DFT (PBE) gives Cd3STe2 in Cm (under 2 GPa) a volume per atom of 31.3 Å³/atom.
GFN1-xTB (tight binding) gives tantalum tungsten molybdenum sulfide (TaW2MoS8) in P3m1 (remark: doubtful: it relaxed to a cell whose proportions differ from the given one's by over 8%) a volume per atom of 17.1 Å³/atom.
DFT-LDA predicts that fluorite-type SnO2 in Fm-3m has a volume per atom of 10.6 Å³/atom. Experimentally, SnO2 (P42/mnm) has a volume of 11.92 Å³/atom (diffraction).
DFT (PBE) predicts that In3AuSn intermetallic in Cm (-3% axial strain in the [010] direction) has a volume per atom of 26.3 Å³/atom.
DFT (PBEsol) predicts that Cu2AlGaO4 in Imm2 (-1% biaxial strain in the (001) plane) has a volume per atom of 10.3 Å³/atom.
PET-OMat-S+D3(BJ) (machine-learned potential) predicts that BeBr2 in Ibam (-1.2% uniaxial strain along [001]) has a volume per atom of 26.2 Å³/atom. As measured, unstrained BeBr2 (Ibam) has a volume of 26.77 Å³/atom (diffraction).
DFT (PBEsol) gives ordered Si0.25Ge0.75 in P63mc a volume per atom of 21.9 Å³/atom.
PET-OMAD-S (machine-learned potential) gives TiSiC2 in R3m a volume per atom of 11.6 Å³/atom.